Thermal expansion at 300 K: theory against experiment

X2-Sc2SiO5 (C2/c): calculated: r²SCAN, quasi-harmonic to first order 5.1 10⁻⁶/K; r²SCAN 5.2 10⁻⁶/K | lab: 6.65 10⁻⁶/K (ceramic, 298 to 1723 K)
monoclinic ZrO2 (P21/c): calculated: PET-OMAD-S (machine-learned potential) 5.253 10⁻⁶/K; r²SCAN 6.1 10⁻⁶/K; PBEsol 5.616 10⁻⁶/K | lab: 7.7 10⁻⁶/K (monoclinic, ceramic, mean up to the stated temperature); 7.59 10⁻⁶/K (monoclinic, 298 to 1273 K); 7.56 10⁻⁶/K (monoclinic); 8 10⁻⁶/K (monoclinic, approximate)
ZrC (Fm-3m): calculated: a learned potential, quasi-harmonic to first order, on a structure that the potential relaxed and DFT didn't 5.3 10⁻⁶/K | lab: 6.7 10⁻⁶/K (fcc)
AlB2-type CrB2 (P6/mmm): calculated: r²SCAN, quasi-harmonic to first order 6.7 10⁻⁶/K; r²SCAN 6.7 10⁻⁶/K | lab: 10.5 10⁻⁶/K (300 to 1300 K); 11 10⁻⁶/K (AlB2 type)
NiAs-type CrTe (P63/mmc): calculated: r²SCAN 16 10⁻⁶/K | lab: -9.6 10⁻⁶/K (280 to 340 K, variable-temperature X-ray diffraction)
smithsonite (ZnCO3) (R-3c): calculated: PBEsol 10.87 10⁻⁶/K; PET-OMAD-S (machine-learned potential) 9.637 10⁻⁶/K | lab: 9.07 10⁻⁶/K (calcite type, in the basal plane, 298 K); 23.51 10⁻⁶/K (calcite type, along c, 298 K)
Be (P63/mmc): calculated: PBE 10.18 10⁻⁶/K; PBEsol 10.01 10⁻⁶/K; r²SCAN 9.391 10⁻⁶/K | lab: 12 10⁻⁶/K (hexagonal); 11.6 10⁻⁶/K (hcp, 293 K)
Be2SiO4 (R-3): calculated: a learned potential, quasi-harmonic to first order, on a structure that the potential relaxed and DFT didn't 2.8 10⁻⁶/K | lab: 6.4 10⁻⁶/K (phenacite); 6.36 10⁻⁶/K (phenacite, 298 to 1273 K)
Zr2Co (I4/mcm): calculated: a learned potential, quasi-harmonic to first order, on a structure that the potential relaxed and DFT didn't 5.9 10⁻⁶/K; PBEsol 8.4 10⁻⁶/K; PBEsol, quasi-harmonic to first order 8.1 10⁻⁶/K | lab: 10.3 10⁻⁶/K (303 to 573 K, high-temperature powder XRD)
Fe2Mo3O12 (Pbcn): calculated: a learned potential, quasi-harmonic to first order, on a structure that the potential relaxed and DFT didn't 1.5 10⁻⁶/K | lab: -14.82 10⁻⁶/K (orthorhombic, above the phase transition, bulk dilatometric value, thermodilatometry)
monoclinic HfO2 (P21/c): calculated: r²SCAN 5.7 10⁻⁶/K; PBEsol 5.439 10⁻⁶/K; r²SCAN, quasi-harmonic to first order 5.7 10⁻⁶/K | lab: 5.85 10⁻⁶/K (monoclinic, baddeleyite type); 6.45 10⁻⁶/K (monoclinic, 298 to 1973 K); 6.3 10⁻⁶/K (monoclinic, 298 to 1773 K); 6.5 10⁻⁶/K (monoclinic, 273 to 673 K)
w-InN: calculated: PBEsol 3.817 10⁻⁶/K; PET-OMAD-S (machine-learned potential) 5.154 10⁻⁶/K; r²SCAN 3.9 10⁻⁶/K | lab: 3.8 10⁻⁶/K (wurtzite, 298 K)